DFT results

Compound; Space group; Case; Method; Remark; Result; lab value
Rb3TcO4; I-42m; +1% uniaxial strain along [100]; MACE-MPA-0 (machine-learned potential); -; cell volume per atom 22 Å^3/atom; -
trigonal SnW3Se5Te3; No. 156; -; PBEsol+SOC; -; calculated VBM–CBM gap 0.0 eV; -
monoclinic ZrSe3; No. 11; -; vdW-DF-C09; -; mean density of states in a window of roughly ±0.2 eV centred on EF 0.122 states/eV per atom; -
orthorhombic Ag2ZnCl4; No. 40; -; vdW-DF2; doubtful: it includes the strain energy of another functional's geometry; ΔE relative to the I-4 configuration 54.28 meV per atom; -
orthorhombic Rb4CsI5; No. 71; -; DFT-HSE06; -; calculated VBM–CBM gap 4.9 eV; -
hexagonal AlB3N3Sb; No. 187; at the lattice parameters of AlB3N3As; r²SCAN+rVV10; -; calculated VBM–CBM gap 0.0 eV; -
Ba2CuNi3P8; P-4m2; -3.6% uniaxial strain along [110]; GAM; -; cell volume per atom 18 Å^3/atom; -
Bi2AsSe2; C2/m; -; HSE06+D3(BJ); -; calculated VBM–CBM gap 0.4 eV; -
monoclinic Ca3RuO6; No. 12; at the lattice parameters of Ba3RuO6; DFT-PBEsol; doubtful: a control may not isolate what it is meant to, or may not be quite as described; mean density of states in a window of roughly ±0.2 eV centred on EF 0.456 states/eV per atom; -
hexagonal Co2In; No. 194; -; DFT-r2SCAN; -; "mean density of states in a window of roughly ±0.2 eV centred on EF 0.921 states/eV per atom; near-EF spin polarization -69.72 %; maximum atom-resolved spin moment 1.988 μ_B"; -
Mn2CoGe; P4/mmm; +3% biaxial strain in the (001) plane, other dimensions held; PBEsol+SOC; -; magnetization M 1.4 μB per atom; unstrained Mn2CoGe (F-43m): saturation moment per atom 0.7475 μB (polycrystal, 5 K, SQUID)
Ir4Cu3Al; I4/mmm; -; DFT-r2SCAN; -; cell volume per atom 13 Å^3/atom; -
tetragonal K2MgCl2I2; No. 139; at a pressure of 2 GPa; DFT-PBEsol; -; cell volume per atom 29 Å^3/atom; -
tetragonal InAlTe2; No. 140; -; PET-OMAD-S (machine-learned potential); without LO-TO splitting; top zone-centre optical mode 325 cm^-1; -
orthorhombic Ca2In; No. 63; -; DFT-PBEsol; doubtful: the cell's symmetry or starting geometry may have kept it from a lower structure; cell volume per atom 32 Å^3/atom; Ca2In (Pnma): volume 32.53 Å³/atom (diffraction)
tetragonal Fe5Pt3; No. 119; at a pressure of 3 GPa; MACE-MPA-0 (machine-learned potential); -; cell volume per atom 13 Å^3/atom; -